First-principles data

Calculations on the (001) surface plane of tetragonal Ca1 Ge1 Mg1 [P4/nmm, no. 129] (14.6 Å film) with HSE06 hybrid DFT yield a theoretical min. direct gap of 0.575 eV. With r2SCAN+D4, we obtain for tetragonal Cl2 Fr4 O1 [I4/mmm, no. 139] a theoretical min. direct gap of 0.453 eV. Calculations on the (100) surface plane of orthorhombic As2 Pt1 Rb2 [Cmcm, no. 63] (13.2 Å film) with HISS yield a theoretical min. direct gap of 1.039 eV. With DFT (PBEsol), we obtain for the (010) surface plane of monoclinic S1 Se2 Te2 Zn5 [Cm, no. 8] (8.2 Å film) a theoretical min. direct gap of 1.912 eV. Calculations on the (110) surface plane of cubic strontium hexafluorogermanate (SrGeF6) [Fm-3m, no. 225] (8.9 Å film) with HSE06 hybrid DFT yield a theoretical min. direct gap of 6.742 eV. With HISS+SOC, we obtain for a slab cut parallel to the (11-20) plane of As2 Au1 Cs3 K2 (about 9 Å thick (on the ordered crystal's own axes), with Ag for the outermost Au) a theoretical min. direct gap of 0.770 eV. With evGW0@r2SCAN, we obtain for tetragonal Li1 Na1 Te1 [P4/nmm, no. 129] a theoretical min. direct gap of 4.013 eV. Calculations on the (010) surface plane of monoclinic Cd1 Cu2 Ge1 S1 Te3 [Cm, no. 8] (8.4 Å film) with DFT (PBEsol) yield a theoretical min. direct gap of 1.013 eV. With DFT (PBEsol), we obtain for the (100) surface plane of tetragonal Al2 As5 Ga3 [I-4m2, no. 119] (4.0 Å film) a theoretical min. direct gap of 1.610 eV. Measurements on Al0.40Ga0.60As (alloy, F-43m) find a band gap of 1.92 eV (film, 296 K, band-edge photoluminescence peak energy, composition by AES). Calculations on RhAsP [P21] with HSE06 hybrid DFT yield a theoretical min. direct gap of 0.933 eV. Calculations on Ga2Al3P3Sb2 [Imm2] with DFT (PBEsol) yield a theoretical min. direct gap of 0.763 eV. With HSE06+D3, we obtain for a sheet of Sn3GeSSe7 [Cm] (1 layer) a theoretical min. direct gap of 1.395 eV. With HSEsol, we obtain for monoclinic Mo4 Se10 W1 [Cm, no. 8] a theoretical min. direct gap of 1.996 eV and a hole effective mass (harmonic mean over directions) of 0.809 m₀. When Mo0.8W0.2Se2 (alloy, P63/mmc) is measured, the smallest direct gap is 1.55 eV (single crystal, 300 K, A exciton transition energy, exciton binding not added, piezoreflectance). Calculations on the (010) surface plane of monoclinic Cl1 H1 O1 Rb2 [P21/m, no. 11] (6.6 Å film) with HSE06 hybrid DFT yield a theoretical min. direct gap of 4.210 eV. With r2SCAN meta-GGA, we obtain for the (100) surface plane of tetragonal Cd1 K2 Si1 Te4 [I-42m, no. 121] (12.7 Å film) a theoretical min. direct gap of 1.704 eV. Calculations on the (11-20) surface of InGaAl3P5 [R3m] (7.8 Å film) with DFT-LDA yield a theoretical min. direct gap of 1.519 eV. With HISS, we obtain for the (11-20) surface plane of hexagonal lead(II) telluride (PbTe) [P63/mmc, no. 194] (9.0 Å film) a theoretical min. direct gap of 1.642 eV. When bulk PbTe (rocksalt, Fm-3m) is measured, the smallest direct gap is 0.32 eV (300 K). With HSE06 hybrid DFT, we obtain for a two-dimensional crystal of monoclinic zinc molybdate (ZnMoO4) [C2/c, no. 15] (1 layer) a theoretical min. direct gap of 4.655 eV. Experiment gives bulk ZnMoO4 (P2/c) a band gap of 3.17 eV (powder, diffuse reflectance). With HSE06@PBE, we obtain for the (100) surface plane of tetragonal B1 Cl1 N2 Zr1 [I-4m2, no. 119] (5.9 Å film) a theoretical min. direct gap of 3.547 eV. With HISS, we obtain for orthorhombic S3 Sn1 Zr1 [Pnma, no. 62] a theoretical min. direct gap of 1.986 eV. Measurements on S3 Sn1 Zr1 (Pnma) find a band gap of 1.21 eV (powder, optical measurement). Calculations on the (010) surface plane of orthorhombic Br1 I2 Li3 [Imm2, no. 44] (13.1 Å film) with DFT (PBEsol) yield a theoretical min. direct gap of 4.305 eV. With TPSS, we obtain for a two-dimensional crystal of monoclinic Hf3 S2 Se6 Zr1 [Pm, no. 6] (2 layers) a theoretical min. direct gap of 0.662 eV. With r2SCAN meta-GGA, we obtain for the (110) surface of Sr4CaO5 [I4/m] (11.3 Å film) a theoretical min. direct gap of 2.685 eV. With HSE06 hybrid DFT, we obtain for the (010) surface plane of orthorhombic As1 Li1 Rb2 [Cmcm, no. 63] (16.4 Å film) a theoretical min. direct gap of 0.350 eV.